Computed values

hexagonal CsY2TlTe4 (space group P-6m2)
functional: HSE
calculated band gap: 1.71 eV

monoclinic MgV5O12 (space group C2), -1% axial strain in the [100] direction
functional: HSE
calculated band gap: 1.21 eV

tetragonal PtPdSn4 (space group P4/mmm)
functional: TM
calculated band gap: 0.00 eV

tetragonal Sn2SiPTe2 (space group P-4m2), fixed Ti2SiPTe2 cell
functional: HSE
calculated band gap: 0.00 eV

V4Se7S (space group P3m1), spins alternating (0001) planes
functional: HSE06+D3(BJ)
calculated band gap: 0.00 eV

rhombohedral Ta5V2 (space group R-3m)
functional: rSCAN
calculated band gap: 0.00 eV

L12 TiPt3 (space group Pm-3m)
functional: OFR2
calculated band gap: 0.00 eV

Y2ZnPtO6 (space group C2/m)
functional: MGGAC
calculated band gap: 2.76 eV

tetragonal NaLaHf2O6 (space group P4/mmm)
functional: SCAN
calculated band gap: 4.14 eV

trigonal SrTa2O6 (space group P-31m), biaxially strained by +2.4% in the (10-10) plane
functional: GGA-PBEsol
calculated band gap: 4.29 eV
measured: unstrained SrTa2O6 (Pnma): band gap 4.4 eV (powder, diffuse-reflection absorption spectroscopy)

trigonal CaHfN2O8 (space group P-3)
functional: DD-r2SCANH
calculated band gap: 6.86 eV

MnCoNbSi2 (space group I-4m2), on the lattice of MnCoZrSi2
functional: HSE12s
calculated band gap: 0.00 eV

cubic Sr2ZrTiO6 (space group Fm-3m)
functional: PBEsol+SOC
calculated band gap: 2.36 eV

tetragonal Mg3La4Ag (space group P4/mmm)
functional: HSEsol
calculated band gap: 0.00 eV

triclinic C14H10Al2Cl4O4 (space group P-1)
functional: HSE06+D3(BJ)
calculated band gap: 4.19 eV

cubic Re3Pt (space group Pm-3m), fixed Mn3Pt cell
functional: LDA
calculated band gap: 0.00 eV

tetragonal SrAg2F8 (space group I422)
functional: MS2
calculated band gap: 2.42 eV

tetragonal W5Nb (space group P4/mmm)
functional: SCAN
calculated band gap: 0.00 eV

VSn2S2Se4 (space group C2/m)
functional: PBEsol+DMFT
calculated band gap: 0.00 eV

monoclinic Na4GaBr5 (space group C2/m)
functional: r²SCAN
calculated band gap: 3.85 eV

Fe5Ga (space group C2/m), no spin
functional: r²SCAN
calculated band gap: 0.00 eV

trigonal W2Mo2CrN5 (space group P3m1), -0.75% axial strain in the [0001] direction
functional: GAM
calculated band gap: 0.00 eV

cubic BeHg3S4 (space group P-43m)
functional: HSE
calculated band gap: 1.37 eV

tetragonal NiCu6Zn (space group P4/mmm)
functional: optPBE-vdW
calculated band gap: 0.00 eV